Computed values

According to DFT (r2SCAN), AgZn2Ga8 (C2/m) has a mean Bader effective charge QB of Ag of -0.41 e, a mean Bader effective charge QB of Zn of 0.14 e and a mean Bader effective charge QB of Ga of 0.02 e.
According to DFT (r2SCAN), CuTaNbTe4 (Pm) has a Ta quadrupolar coupling magnitude of 597 MHz, a highest Ta NQR frequency of 124 MHz, an electric field gradient (EFG) Vzz at niobium nuclei of 4.62 ×10²¹ V/m², a ηQ(Nb) of 0.37, a Nb quadrupolar coupling magnitude of 35.8 MHz and a highest Nb NQR frequency of 5.90 MHz.
At the DFT (r2SCAN) level, La5Co2Zn2 (Cmce) shows a mean Bader effective charge QB of La of 0.95 e, a mean Bader effective charge QB of Co of -1.33 e and a mean Bader effective charge QB of Zn of -1.05 e.
At the r²SCAN+rVV10 level, Cu(NH3)5F2·NH3 (P2_1) shows a 46 component of the elastic stiffness tensor in Voigt notation of -0.2 GPa.
In the lab, CaSb2 (P21/m) shows a bulk modulus of 34.7 GPa (powder, synchrotron X-ray diffraction in a diamond anvil cell). According to r²SCAN+rVV10, calcium diantimonide (P2_1/m) has a G of 22.4 GPa, a modulus of elasticity of 56.1 GPa, a Poisson ratio (ν) of 0.25, a mass density of 5.47 g cm⁻³, an incompressibility K of 36.0 GPa and a universal anisotropic index of 1.2.
At the DFT (r2SCAN) level, Ti3Ir2Cu (Cmmm) shows an absorption cross section per unit volume of a small sphere in water from 400 to 700 nm of 12 μm²/μm³ and an absorption cross section per unit volume of a small sphere in water from 700 to 1350 nm of 4.0 μm²/μm³.
According to DFT (r2SCAN), K3Pd2O4 (Cmcm) has a spin polarization of the current of -100 %.
According to r²SCAN shifted to the HSE06 gap, SrCuZn2F8 (Cmmm) has a refractive index in the long-wavelength limit of 1.46, a clamped-ion dielectric permittivity ε(∞) of 2.13, a 589 nm refractive index of 1.47, a Δn(λ → ∞) of 0.052, a birefringence value (Δn) at λ = 589 nm of 0.054 and an Abbe no. of 88.
According to DFT (r2SCAN), RhPd6Pt5 (Immm) has a DOS at the Fermi level (SOC included) of 1.42 per eV per atom.
According to r²SCAN+U, ZnCrRhO4 (Imma) has an occupation n_2p per O atom of 5.1 and a barycentre of the filled part of the O 2p band referenced to the valence band edge Ev of -4.71 eV.
At the DFT (r2SCAN) level, Hf4SiC2S (P-6m2) shows a mean atoms-in-molecules (AIM) basin volume for Hf of 12.6 Å3, a mean atoms-in-molecules (AIM) basin volume for Si of 23.0 Å3, a mean atoms-in-molecules (AIM) basin volume for C of 14.1 Å3 and a mean atoms-in-molecules (AIM) basin volume for S of 20.0 Å3.
According to r²SCAN+rVV10, Tl3NdTm2Se6 (C2/m) has a density of states effective mass for electrons of 3.4 mₑ, an effective conduction band density of states (300 K) of 1.5e+20 cm⁻³, an energy distance from the lowest conduction band to the next of 0.02 eV, a hole effective mass of 0.28 mₑ, a mh* (DOS) of 0.31 mₑ and an effective density of states in the valence band at 300 K of 4.3e+18 cm⁻³.
At the r²SCAN+U level, BaLaBiCuO5 (P4mm) shows an electric field gradient (EFG) Vzz at copper nuclei of -14.0 ×10²¹ V/m², a ηQ(Cu) of 0.00, a Cu quadrupolar coupling magnitude of 74.3 MHz and a highest Cu NQR frequency of 37.1 MHz.
At the DFT (r2SCAN) level, La2CuGa (Pmmn) shows a heat of formation of -0.40 eV/atom.
According to DFT (r2SCAN), La3Sc (I4/mmm) has a colour parameter L* of 87, a CIELAB a* of 0.00, a CIE 1976 b* coordinate of 1 and a colour coordinate C* (CIELAB) of 1.
According to DFT (r2SCAN), calcium tellurate (P2_1/c) has an energy spacing of the two uppermost valence bands of 0.24 eV.
At the DFT (r2SCAN) level, Ca2MgWN4 (Pmn2_1) shows an electric field gradient (EFG) Vzz at calcium nuclei of -2.80 ×10²¹ V/m², a ηQ(Ca) of 0.26, a Ca quadrupolar coupling magnitude of 2.76 MHz, a highest Ca NQR frequency of 0.587 MHz, an electric field gradient (EFG) Vzz at magnesium nuclei of -0.61 ×10²¹ V/m² and a ηQ(Mg) of 0.90.
At the DFT (r2SCAN) level, PrErS3 (P2_1/m) shows a mean atoms-in-molecules (AIM) basin volume for Pr of 19.3 Å3, a mean atoms-in-molecules (AIM) basin volume for Er of 14.8 Å3 and a mean atoms-in-molecules (AIM) basin volume for S of 27.3 Å3.
At the DFT (r2SCAN) level, Y4ZnIn (P4/mmm) shows a mean Bader effective charge QB of Zn of -1.68 e and a mean Bader effective charge QB of In of -1.67 e.
At the r²SCAN+rVV10 level, SnS2 (Ibam) shows a b-axis hole mass mh,b of 0.98 mₑ, an a-axis hole effective mass of 1.3 mₑ and a mh* along c of 1.7 mₑ.
At the r²SCAN shifted to the HSE06 gap level, Ba2HfO4 (Pbam) shows a refractive index in the long-wavelength limit of 1.97, a clamped-ion dielectric permittivity ε(∞) of 3.90, a 589 nm refractive index of 2.01, a Δn(λ → ∞) of 0.048, a birefringence value (Δn) at λ = 589 nm of 0.054 and an Abbe no. of 39.
According to r²SCAN+U+rVV10, Rb2VCl4 (I4/mmm) has a conduction-band effective mass parallel to the ab plane of 0.95 mₑ.
According to r²SCAN+rVV10, CaLa2HfAs4 (P2/m) has a 44 component of the elastic stiffness tensor in Voigt notation of 61.7 GPa, a 55 component of the elastic stiffness tensor in Voigt notation of 61.3 GPa, a 66 component of the elastic stiffness tensor in Voigt notation of 49.4 GPa, a 15 component of the elastic stiffness tensor in Voigt notation of -21.3 GPa, a 25 component of the elastic stiffness tensor in Voigt notation of 20.5 GPa and a 35 component of the elastic stiffness tensor in Voigt notation of -2.8 GPa.
At the DFT (r2SCAN) level, Ba2SrWN4 (Pmn21) shows an effective mass of electrons of 1.10 mₑ.